Crystal & Space group & Case & Method & Remark & Result & experimental value \\
\hline
ordered Mg₀.₂₅Zn₀.₇₅S₀.₅Te₀.₅ & Pm, #6 & neutral magnesium-on-zinc antisite defect (site 1 of 3), periodic cell with 32 atoms & HSE06 & - & calculated largest energy gap near the Fermi level 1.734 eV; calculated E_gap (HOMO-LUMO) 1.734 eV & - \\
Ga₇P₄As₃ & Imm2, #44 & - & TM & - & calculated largest energy gap near the Fermi level 1.261 eV; calculated E_gap (HOMO-LUMO) 1.261 eV & - \\
MgCd₃Hg₂Te₆ & P3m1, #156 & neutral tellurium-site vacancy (next to 4 Hg), periodic cell with 36 atoms & PBEsol & - & calculated largest energy gap near the Fermi level 0.217 eV; calculated E_gap (HOMO-LUMO) 0.217 eV & - \\
CaSn₂O₃ & Pnma, #62 & - & GW (G0W0@r2SCAN) & - & calculated largest energy gap near the Fermi level 2.329 eV; calculated E_gap (HOMO-LUMO) 2.329 eV & - \\
Ga5AlP3Sb3 & Pmm2 & - & vdW-DF2 & - & calculated largest energy gap near the Fermi level 0.314 eV; calculated E_gap (HOMO-LUMO) 0.314 eV & - \\
SrSe2 & C2/c & Bi substituting for Se, 1 in 16 & HSE06 & - & calculated largest energy gap near the Fermi level 1.149 eV; calculated E_gap (HOMO-LUMO) 0.000 eV & - \\
WSnS₄ & P3̄m1, #164 & - & CAM-B3LYP & - & calculated largest energy gap near the Fermi level 2.936 eV; calculated E_gap (HOMO-LUMO) 2.936 eV & - \\
Hf₂TiS₄Se₂ & - & neutral sulfur-site vacancy (next to 3 Hf) in a sheet, periodic cell with 27 atoms & TPSS & - & calculated largest energy gap near the Fermi level 0.552 eV; calculated E_gap (HOMO-LUMO) 0.029 eV & - \\
thortveitite (scandium disilicate) & - & - & HSE06 & - & calculated largest energy gap near the Fermi level 6.366 eV; calculated E_gap (HOMO-LUMO) 6.366 eV & - \\
ordered InP₀.₄As₀.₆ & F222, #22 & substitutional sulfur on the arsenic site (site 2 of 2), on 1 of 9 sublattice sites & HSE06 & - & calculated largest energy gap near the Fermi level 0.635 eV; calculated E_gap (HOMO-LUMO) 0.000 eV & InP0.4As0.6 (alloy, F-43m): band gap 0.79 eV (film, 77 K, photoluminescence) \\
Na2SiTeO6 & R3 & neutral Te vacancy, 40-atom cell & PBEsol & doubtful: two programs disagree under PBEsol & calculated largest energy gap near the Fermi level 1.776 eV; calculated E_gap (HOMO-LUMO) 0.030 eV & - \\
NaYCo4O8 & F-43m & neutral Y-on-Co antisite, 28-atom cell & HSEsol & - & calculated largest energy gap near the Fermi level 3.021 eV & - \\